DFT results

Task: estimate the PBE+D3(BJ) result for Mg2H2O3 (P-3m1).
Answer: lattice constant a 3.060 Å, lattice constant c 7.253 Å, density 2.785 g/cm³, mean distance to the nearest neighbour 1.448 Å and mean spacing of the layers 7.253 Å

Task: estimate the PBEsol result for a carbon dopant on a germanium site (site 4 of 6) in Ge₆STe₅ (P1) (substitution level 1/12).
Answer: lattice constant a 4.188 Å, lattice constant b 6.998 Å, lattice constant c 10.73 Å, mean distance from the doped site to its 6 nearest neighbours 2.842 Å and change in volume per atom -2.721 %

Q: What does r2SCAN give for AsNb₂P (P1)?
A: The lattice constant a is 3.386 Å, the lattice constant b is 6.287 Å and the lattice constant c is 6.809 Å.

Q: What does PBE give for ClLuO₃Ti (C2/m)?
A: The lattice constant a is 9.927 Å, the lattice constant b is 3.839 Å, the lattice constant c is 9.620 Å, the density is 5.770 g/cm³, the mean distance to the nearest neighbour is 2.076 Å and the β of the conventional cell is 105.9 °.

Q: What does r2SCAN give for TiCrC2 (R-3m)?
A: The lattice constant a is 2.949 Å, the lattice constant c is 14.53 Å, the density is 5.638 g/cm³, the mean distance to the nearest neighbour is 2.072 Å and the shortest distance between two atoms is 2.054 Å.

Q: What does PBEsol give for In₂Pt₃ (P6₃/mmc)?
A: The lattice constant a is 5.576 Å, the lattice constant c is 13.70 Å, the density is 14.68 g/cm³, the mean distance to the nearest neighbour is 2.738 Å and the shortest distance between two atoms is 2.724 Å.
In the lab, it shows a = 5.576, c = 13.692 Å (hexagonal Pt3Tl2 type, 300 K, x-ray powder diffraction).

Task: estimate the PBEsol result for a selenium dopant on a nitrogen site (site 5 of 6) in Al₅GaN₆ (P3m1) (substitution level 1/24).
Answer: lattice constant a 3.141 Å, lattice constant c 15.44 Å, mean distance from the doped site to its 4 nearest neighbours 2.295 Å and change in volume per atom 3.399 %

Q: What does r2SCAN give for a lead dopant on a tin site in KO₃Sn (P4mm) (doped with 25% lead)?
A: The lattice constant a is 3.805 Å, the lattice constant c is 5.845 Å, the mean distance from the doped site to its 5 nearest neighbours is 2.120 Å and the change in volume per atom is 2.419 %.

Q: What does PBE give for a substitutional oxygen impurity in a sheet of P (biaxially strained in plane by +0.8%, doped at 1 in 32)?
A: The lattice constant a is 3.326 Å, the lattice constant b is 4.660 Å, the height between the outermost atoms is 2.549 Å, the mean distance from the doped site to its 3 nearest neighbours is 2.167 Å and the change in area per atom is 0.000 %.

Q: What does PBEsol give for CN₂Ta₃ (Cm)?
A: The lattice constant a is 7.676 Å, the lattice constant b is 2.958 Å, the lattice constant c is 5.862 Å, the density is 14.91 g/cm³, the mean distance to the nearest neighbour is 2.218 Å and the β of the conventional cell is 102.7 °.

Q: What does PBE+D3(BJ) give for Sb substituting for S (site 1 of 4) in TaW3S8 (P-6m2) (4.17% Sb)?
A: The lattice constant a is 3.197 Å, the lattice constant c is 24.26 Å, the mean distance from the doped site to its 3 nearest neighbours is 2.791 Å and the change in volume per atom is 0.945 %.

Q: What does PBEsol give for CsLuS2 (P63/mmc)?
A: The lattice constant a is 3.949 Å and the lattice constant c is 15.78 Å.
When CsLuS2 (P63/mmc) is measured, a = 3.98 Å.

Task: estimate the PBE+D3(BJ) result for Cl substituting for S in ZrHfS2Se2 (P-3m1) (1 in 8).
Answer: lattice constant a 3.667 Å, lattice constant c 11.86 Å, mean distance from the doped site to its 3 nearest neighbours 2.681 Å and change in volume per atom -0.002 %

Task: estimate the PBEsol result for TaAs2 (C2/m).
Answer: lattice constant a 9.345 Å, lattice constant b 3.373 Å, lattice constant c 7.755 Å and β of the conventional cell 119.7 °
Experimentally, it has a = 9.343, b = 3.386, c = 7.762 Å (monoclinic C2/m, X-ray powder diffraction, on the paper's own axes).

Task: estimate the r2SCAN result for a bromine dopant on an oxygen site (site 1 of 4) in NbO₈TaY₂ (C2) (substitution level 1/16).
Answer: lattice constant a 7.291 Å, lattice constant b 11.25 Å, lattice constant c 5.261 Å, mean distance from the doped site to its nearest neighbour 2.564 Å and change in volume per atom 8.028 %

Task: estimate the PBEsol result for Ga substituting for Si (site 5 of 5) in W3GeSi5 (Cm) (1 in 15).
Answer: lattice constant a 8.550 Å, lattice constant b 3.221 Å, lattice constant c 9.675 Å, mean distance from the doped site to its 10 nearest neighbours 2.651 Å and change in volume per atom 0.583 %